Crystal  Symmetry  Case  Theory  Remark  Electron affinity χ [eV]  experiment
SnTe2  Pa-3, no. 205  (1 1 0) facet, 10.6 Å film  r2SCAN  -  3.68  -
InGaTe2  -  free-standing 2D crystal  r2SCAN  doubtful  3.95  -
Cu2InAlS2Se2  C2, no. 5  (1 0 0) facet, 8.3 Å film  LDA  -  3.88  -
GaAl3BAs5  Imm2, no. 44  (1 0 0) facet, 7.7 Å film  HSE06  -  4.23  -
ZnO  R3m  (11-20) surface, 6.4 Å film  r²SCAN+D3(BJ)-ATM  -  4.34  ZnO (P63mc): electron affinity = 4.38 eV ((11-20) face)
RbCrSe2  R3m, no. 160  (11-20) facet, 7.6 Å film  SCAN+rVV10  -  2.94  -
Cs2NiBr5  I4mm  (100) surface, 7.5 Å film  vdW-DF-C09  -  5.06  -
BaCu2HfSe4  I222, no. 23  (1 0 0) facet, 12.6 Å film  r2SCAN  -  3.79  -
Ba5Bi2O2  C2/m, no. 12  (1 1 0) facet, 10.3 Å film  r²SCAN+D3(BJ)-ATM  -  2.57  -
Li2PtBr6  P-31m  sheet, 3 layers  r²SCAN+rVV10  -  5.20  -
AgZn2GaO4  I-42m, no. 121  (1 0 0) facet, 9.6 Å film  HISS  -  5.59  -
Fr2Zn2Te3  C2/m, no. 12  (0 1 0) facet, 6.7 Å film  r²SCAN+D3(BJ)  doubtful: the cell's symmetry or starting geometry may have kept it from a lower structure  2.23  -
RbNbCl6  R-3m  (11-20) surface, 19.2 Å film  r²SCAN+rVV10  -  5.33  -
Sc2Te3  R-3, no. 148  (10-10) facet, 8.1 Å film  PBEsol  -  4.62  -
RhTeCl  C2/m, no. 12  free-standing 2D crystal, 2 layers  TASK  -  4.02  -
HfGeO4  I41/amd, no. 141  (1 1 0) facet, 11.8 Å film  PBEsol  -  4.36  -
BaTlSb  P63mc  (11-20) surface, 9.7 Å film  PBEsol  -  2.74  -
Cs2In2As2O  C2/m, no. 12  (0 1 0) facet, 4.3 Å film  HSEsol  -  1.56  -
NiWO4  P21/c, no. 14  (0 0 1) facet, 10.0 Å film  TASK  -  4.61  -
Ba2TeH2  I4/mmm, no. 139  (1 0 0) facet, 13.0 Å film  LDA  -  2.07  -
arsenopyrite-type FeAsSe  -  (1 0 0) facet, 10.7 Å film  HISS  -  4.27  -
RaCa2As2  P-3m1, no. 164  (11-20) facet, 12.2 Å film  HSE06  -  2.48  -
CsK2Br3  Immm  (010) surface, 3.4 Å film  r²SCAN+D4  -  0.98  -
NbSe2Cl2  P-1, no. 2  free-standing 2D crystal, 1 layer  HSE06+D3  -  3.75  -